{"compound": "Ge3 O8 Ti1", "space_group": "C222", "method": "LDA", "atomic volume [A^3/atom]": 10.5}
{"compound": "CaMgSi", "space_group": "P4/nmm", "method": "PET-OMAD-S (machine-learned potential)", "atomic volume [A^3/atom]": 22.7, "experiment": "CaMgSi (Pnma): volume = 22.93 Å³/atom (296 K, diffraction)"}
{"compound": "Mn2 Nb1 V1", "space_group": "Cmmm", "method": "HSE06", "atomic volume [A^3/atom]": 12.8}
{"compound": "Pd1 Sn2", "space_group": "Fm-3m", "method": "HSE06", "atomic volume [A^3/atom]": 22.5, "experiment": "Pd1 Sn2 (I41/acd): volume = 21.37 Å³/atom (diffraction)"}
{"compound": "Al2 Bi1 P1", "space_group": "I-42d", "method": "r²SCAN", "atomic volume [A^3/atom]": 25.6}
{"compound": "Ag1 Ba1 Pd1 Sr1", "space_group": "Amm2", "system": "-2% biaxial strain in the (001) plane", "method": "HSE06", "atomic volume [A^3/atom]": 31.5}
{"compound": "Al1 Mo1 Nb4", "space_group": "P4/mmm", "method": "r2SCAN+rVV10", "atomic volume [A^3/atom]": 17.0}
{"compound": "In3 Ir2 Mg3 Pd1", "space_group": "P-62m", "method": "r²SCAN", "atomic volume [A^3/atom]": 17.7}
{"compound": "Cd2GeS4", "space_group": "I-42m", "method": "r2SCAN+rVV10", "atomic volume [A^3/atom]": 24.8}
{"compound": "CN", "space_group": "Pnnm", "method": "optB88-vdW", "atomic volume [A^3/atom]": 6.2}
{"compound": "Nb1 Pt1", "space_group": "P4/mmm", "method": "r²SCAN", "atomic volume [A^3/atom]": 16.2}
{"compound": "full-Heusler MnCo2Ge", "system": "at 5 GPa", "method": "HISS", "remark": "doubtful", "atomic volume [A^3/atom]": 12.9}